formula & symmetry & system & theory & remark & result & expt. \\
\hline
tantalum monoboride(001) surface & Fm-3m & slab thickness = 4.6 Å & PBE & - & mean nearest-neighbour distance 2.314 angstrom; film thickness (nucleus to nucleus) 2.577 angstrom; closest atom–atom distance 2.314 angstrom & - \\
TaSnS4 & - & sheet & PBEsol & - & a-axis lattice constant 3.484 angstrom; cell length b 6.444 angstrom; mean nearest-neighbour distance 2.480 angstrom; thickness between the outermost atoms 2.883 angstrom; Ta–neighbour distance averaged over the 6 closest atoms 2.466 angstrom & - \\
altaite (lead telluride) & - & (001) face, slab thickness = 19.7 Å & r2SCAN & - & calculated minimum direct band gap 1.347 eV & bulk PbTe (rocksalt, Fm-3m): smallest direct gap 0.32 eV (300 K) \\
Rb2CaH4 & I4/mmm & (001) surface, 21.9 Å film & HSE06@PBE & - & valence band maximum below the vacuum level 4.79 eV & - \\
TaTi(110) surface & Pm-3m & slab thickness = 11.6 Å & PW91 & doubtful: it includes the strain energy of another functional's geometry & specific surface energy 1.92 J/m² & - \\
zincblende indium antimonide & F-43m & - & PET-MAD-S 1.6 (machine-learned potential) & - & B_0 44 GPa & bulk modulus 46.7 GPa (298 K, from single-crystal elastic constants) \\
half-Heusler ZrCoBi(110) surface & - & slab thickness = 4.4 Å & r2SCAN & - & CBM depth below vacuum 3.64 eV & - \\
ZnCdSn2As2P2 & P1 & - & r2SCAN & - & calculated band-gap energy 0.53 eV & - \\
NiTi2 & Fm-3m & - & MACE-MPA-0 (machine-learned potential) & - & formation enthalpy 0.03 eV/atom & NiTi2 (Fd-3m): formation enthalpy -83.68 kJ/mol, or -0.2891 eV/atom (298 K) \\
HfPtS2Se2 & Pm & Va_S× defect (next to 1 Hf and 2 Pt), calculated in a cell of 24 atoms & SCAN & - & calculated E_LUMO − E_HOMO 0.048 eV & - \\
3R-silver gallium oxide(11-20) surface & - & slab thickness = 6.0 Å & PBEsol & - & valence band maximum below the vacuum level 5.43 eV & - \\
Pb2TiSnO6 & Fm-3m & - & revPBE & - & formation enthalpy -1.77 eV/atom & - \\
In2SeS & P3m1 & atomically thin sheet, layer count 3 & PBE+D3 & doubtful & CBM depth below vacuum 4.88 eV & - \\
KAgGeF6 & F-43m & - & PBE & - & a-axis lattice constant 8.577 angstrom & - \\
InAlO3(11-20) surface & R3m & slab thickness = 6.6 Å & HSEsol & - & valence band maximum below the vacuum level 7.57 eV & - \\
germanium carbide & P-6m2 & atomically thin sheet, layer count 2 & LDA & doubtful & valence band maximum below the vacuum level 4.74 eV & - \\
titanium tetrachloride & P2/c & - & PET-MAD-S 1.6+D3(BJ) (machine-learned potential) & - & atomic volume 24.8 Å³ per atom & TiCl4 (P21/c): volume 29.62 Å³/atom (150 K, diffraction) \\
α-quartz silica(0001) surface & P3_221 & slab thickness = 9.1 Å & TPSS & doubtful: it includes the strain energy of another functional's geometry & specific surface energy 2.38 J/m² & SiO2 (quartz, P3121): mean surface energy 0.78 J/m² (powder) \\
Al2NP(11-20) surface & P3m1 & slab thickness = 5.2 Å & PBEsol & - & calculated minimum direct band gap 1.574 eV & - \\
In3GaSe4 & Pm & atomically thin sheet, layer count 2 & HSE06 & - & calculated band-gap energy 1.80 eV & - \\
Zn5S4Se & R3m & P_S defect (site 2 of 4), doped with 8.33% phosphorus & PBEsol & - & calculated widest DOS gap near the Fermi level E_F 1.606 eV; calculated E_LUMO − E_HOMO 0.000 eV & - \\
HfGeO4 & I41/a & (001) surface, 7.9 Å film & PBEsol & - & calculated minimum direct band gap 3.779 eV & - \\
Na2Au3(100) surface & Immm & slab thickness = 4.8 Å & PBE & - & average DOS within approximately ±0.2 eV of the Fermi level 0.543 states/eV per atom & - \\
SbAsTa2O8 & Pnn2 & - & MACE-MPA-0 (machine-learned potential) & - & formation enthalpy -2.36 eV/atom & - \\
SrCaO2(11-20) surface & P-6m2 & slab thickness = 6.8 Å & PBE+D3(BJ) & doubtful: it includes the strain energy of another functional's geometry & specific surface energy 1.30 J/m² & - \\
PbFI & - & Bi substituting for Pb in a sheet, under +1.5% of biaxial strain in its plane, 1 in 8 & PBE & doubtful & valence band maximum below the vacuum level 5.20 eV & - \\
PdCu7 & Pmmm & - & MACE-MPA-0 (machine-learned potential) & - & B_0 137 GPa & - \\
iron(001) surface & Fm-3m & slab thickness = 8.5 Å & MACE-MPA-0 (machine-learned potential) & - & specific surface energy 2.26 J/m² & Fe (δ, Im-3m): mean surface energy 2.22 J/m² (high temperature, near melting point) \\
NbSb3O10 & Cm & - & PBEsol & - & electron effective mass 0.47 m_e & - \\
Ge3SiO8 & R-3 & Sb_Ge defect, substituted fraction x = 1/6 & LDA & doubtful & total magnetization of the cell 0.191 Bohr magnetons; largest local magnetic moment (spin contribution) 0.053 Bohr magnetons & - \\
hafnium oxide(001) surface & Pbca & slab thickness = 5.0 Å & PBEsol & - & CBM depth below vacuum 4.09 eV & HfO2 (phase not stated): electron affinity 2.7 eV \\
Si2GeSn & Pmm2 & subjected to -2.4% equibiaxial strain parallel to (001), a {001} plane of the underlying tetragonal lattice & PBE & - & a-axis lattice constant 3.997 angstrom; cell length b 4.023 angstrom; unit-cell parameter c 5.962 angstrom & - \\